Computed values

At the DFT-PBE level, Sc2VCrC4 (Pmmn) shows a magnetization M of 0.00 μB per atom. According to MACE-MPA-0 (machine-learned potential), NaSbO3 (Pm-3m) has an E_form of -1.65 eV/atom. According to DFT-PBE, ordered Ga0.875Al0.125N (Cm) has a calculated Eg of 1.99 eV. According to rSCAN, Pb6SnTe7 (R-3) has a calculated Eg of 0.78 eV. At the DFT (LDA) level, Mo2NbTi (P2/m) shows a cell volume per atom of 15.5 Å^3/atom. According to DFT-PBEsol, O2Ti (P3221) has a cell volume per atom of 19.7 Å^3/atom. In the lab, O2Ti (P42/mnm) shows a volume of 10.41 Å³/atom (diffraction). At the PET-OMat-S (machine-learned potential) level, a free-standing 2D crystal of SSeW (uniaxial ΔL/L0 = +2% along the in-plane direction orthogonal to a shortest lattice vector) shows a lowest zone-center optical phonon frequency (negative if imaginary) of 106.6 cm-1. At the PBE+D3(BJ) level, GaInO4Zn (R3m) (-2% [11-20] uniaxial strain) shows a calculated lowest direct band-gap energy E_dir of 1.307 eV. As measured, unstrained GaInO4Zn (R-3m) has a band gap of 3.5 eV (single crystal).